Calculated properties

HfZr₃ (P6₃/mmc), (0001) biaxial strain, ε = +0.8% | DFT (PBEsol) | mean atomic volume 22.5 A^3/atom
Pt6GeSi2 (P31m) | MACE-MPA-0 (machine-learned potential) | mean atomic volume 15.3 A^3/atom
Ti8CN3 (C222), +1.2% biaxial strain in the (001) plane | r2SCAN meta-GGA | mean atomic volume 13.0 A^3/atom
TaW5 (Cmmm) | EAM (force field) | mean atomic volume 16.1 A^3/atom
WC-type TaN, (0001) biaxial strain, ε = -0.5% | DFT (PBEsol) | mean atomic volume 10.5 A^3/atom [measured: unstrained TaN (P-6m2): volume 10.78 Å³/atom (diffraction)]
ZrTiS4 (P-4m2) | DFT (PBE) | mean atomic volume 19.8 A^3/atom
SnSiO4 (Cmmm), -3% biaxial strain in the (100) plane | DFT (PBE) | mean atomic volume 9.8 A^3/atom
In₃Al₂P₅ (R3m), under uniaxial strain of +2.4% in the [0001] direction | MACE-MPA-0 (machine-learned potential) | mean atomic volume 24.4 A^3/atom
WSiC₂ (Pm) | r2SCAN meta-GGA | mean atomic volume 11.7 A^3/atom
GeSi₇ (P4̄3m), (001) biaxial strain, ε = -1.2% | PET-MAD-S 1.6 (machine-learned potential) | mean atomic volume 20.2 A^3/atom
Pb₃C₂Ge (P3m1), 1 GPa | DFT-LDA | mean atomic volume 20.3 A^3/atom
MgZnSe₂ (R3̄m), 0.5 GPa | DFT (PBE) | mean atomic volume 20.0 A^3/atom
In₄P₃N (P4̄3m) | DFT (PBE) | mean atomic volume 23.5 A^3/atom
Co₃Cu₃Sn₂ (Amm2), (001) biaxial strain, ε = -1.5% | SevenNet-l3i5 (machine-learned potential) | mean atomic volume 13.4 A^3/atom
anatase TiO2 (I41/amd), +3% biaxial strain in the (001) plane | r2SCAN meta-GGA | mean atomic volume 11.6 A^3/atom [measured: unstrained TiO2 (I41/amd): volume 12.01 Å³/atom (diffraction)]
cubic GeTe | DFT (PBE) | mean atomic volume 27.2 A^3/atom [measured: volume 26.81 Å³/atom (diffraction)]
Ti₂VWSi₈ (C222) | CHGNet 0.3.0 (machine-learned potential) | mean atomic volume 13.6 A^3/atom
TaMoCo₆ (P4/mmm), (001) biaxial strain, ε = +1.5% | MACE-MPA-0 (machine-learned potential) | mean atomic volume 12.1 A^3/atom
γ-P₃N₅, (001) biaxial strain, ε = -2.4% | PET-OMat-S (machine-learned potential) | mean atomic volume 9.3 A^3/atom [measured: unstrained P3N5 (Imm2): volume 9.25 Å³/atom (diffraction)]
Ca₃Ag₃PAs₂ (P6̄), (0001) biaxial strain, ε = -1.2% | DFT (PBEsol) | mean atomic volume 19.8 A^3/atom
NiAs-type AuSn, under uniaxial strain of -2% in the [11̄00] direction | DFT (PBEsol) | mean atomic volume 23.2 A^3/atom [measured: unstrained AuSn (P63/mmc): volume 22.35 Å³/atom (diffraction)]
SiC₃ (Pmm2), 8 GPa | PBE+D3(BJ) | mean atomic volume 10.1 A^3/atom
PtGe (P213) | SevenNet-l3i5 (machine-learned potential) | mean atomic volume 16.5 A^3/atom [measured: PtGe (Pnma): volume 16.14 Å³/atom (diffraction)]
B2 CuPd (Pm-3m) | r2SCAN meta-GGA | mean atomic volume 13.4 A^3/atom [measured: volume 13.34 Å³/atom (diffraction)]